Calculated properties

## Zr₃V₂CrAs₃ [#139], double counting: fixed, bands: pbesol, kelvin: 600
PBEsol+DMFT at 600 K with a fixed double counting, paramagnetic results
DMFT-calculated electronic gap of the paramagnet: 0.0 eV
DMFT mass enhancement: 1.69
Sommerfeld coefficient γ per formula unit from DMFT: 43.9 mJ/(mol K²)
largest long-lived local moment along one axis in paramagnetic DMFT: 1.28 Bohr magnetons
max. local √⟨m_z²⟩ (DMFT): 2.31 Bohr magnetons

## CoGe [#62]
r²SCAN results
maximum magnetic moment on an individual atom: 1.03 Bohr magnetons
magnetization: 0.00 T
magnetic energy difference ΔE = E_other − EFM (lowest-energy other order): -55.2 meV per magnetic atom

## Bi [#166], start: HSE06
G₀W₀@HSE06 with spin-orbit coupling results
G0W0 class margin: 0.16 eV
signed inversion gap at the G0W0 level (negative when bands are inverted): -1.34 eV
persistent inversion energy in the single-shot GW approximation: -0.16 eV

## Sc5Hf5Si6 [Amm2]
r²SCAN results
volume per atom: 18.6 Å3/atom

## FeSc₂Al₂O₆N [#186]
r2SCAN+U results
ΔEf: -2.99 eV atom⁻¹

## GaNbMoO₇ [#7]
r2SCAN+rVV10 results
ΔEf: -2.37 eV atom⁻¹

## SrTaCu2As3 [Cmce]
r²SCAN results
ΔEf: -0.55 eV atom⁻¹

## Ag2Ta2Se5 [P21/m]
r2SCAN+rVV10 results
crystal density: 7.91 g/cm³
ΔE vs. competing phases: 28 meV per atom
cohesive energy: 4.70 eV atom⁻¹

## Zn₃NiFe₈O₁₆ [#5]
r2SCAN+U results
maximum magnetic moment on an individual atom: 4.01 Bohr magnetons
magnetization: 0.00 T
magnetic energy difference ΔE = E_other − EFM (lowest-energy other order): -23 meV per magnetic atom

## V₂CrB₅ [#63]
r²SCAN results
ΔEf: -0.69 eV atom⁻¹

## TiO₂ [#15]
r²SCAN results
shear modulus of elasticity: 9 GPa
modulus of elasticity: 26 GPa
measured: TiO2 (tetragonal): shear modulus = 113 GPa (polycrystal, 293 K), Young's modulus = 283 GPa

## CrSeI(0001) slab [#156]
r2SCAN+rVV10 results
E_surf: 0.19 J/m²

## Sr₇LaTi₂V₆O₂₄ [#99]
r²SCAN results
remark: the magnetic order is undecided
net magnetic moment μ: 0.00 μ_B/atom

## Mn₄AsPo₃ [#187]
r²SCAN results
volume per atom: 24.2 Å3/atom

## Mn₅AgAs₂ [#38]
r2SCAN+rVV10 results
maximum magnetic moment on an individual atom: 4.15 Bohr magnetons
magnetization: 0.00 T
magnitude of the spin polarization at the Fermi level: 0.00 %

## LaCoO₃ [#62]
r2SCAN+U results
ΔEf: -2.55 eV atom⁻¹
measured: LaCoO3 (R-3c): formation enthalpy = -1232 kJ/mol (powder, 298.15 K, acid solution calorimetry)

## LaSc₃O₆ [#14]
r²SCAN results
calculated energy gap: 4.06 eV

## CuGa₃O₆ [#12]
r²SCAN results
ΔEf: -1.62 eV atom⁻¹

## LiAlW₂N₄ [#58]
AFQMC on the volume (with the RPA's size correction) results
AFQMC equilibrium volume: 9.02 Å3/atom
ΔV/V (AFQMC − DFT): -0.4 %
bulk modulus K calculated with AFQMC: 273 GPa

## VCu [Cmmm]
r²SCAN results
ΔEf: 0.02 eV atom⁻¹

## Ti5VCrBi [Pmm2]
r²SCAN results
bulk elastic modulus: 98 GPa

## Tc₂SBr₂Cl₄ [#12]
r2SCAN+rVV10 results
ΔEf: -0.71 eV atom⁻¹

## ScHfSi [#69]
r²SCAN results
crystal density: 7.24 g/cm³
ΔE vs. competing phases: 113 meV per atom
cohesive energy: 5.66 eV atom⁻¹
DOS(EF): 1.16 per eV per atom

## RhZrSbSe₅ [#12]
r2SCAN+rVV10 results
crystal density: 6.15 g/cm³
ΔE vs. competing phases: 70 meV per atom
cohesive energy: 4.33 eV atom⁻¹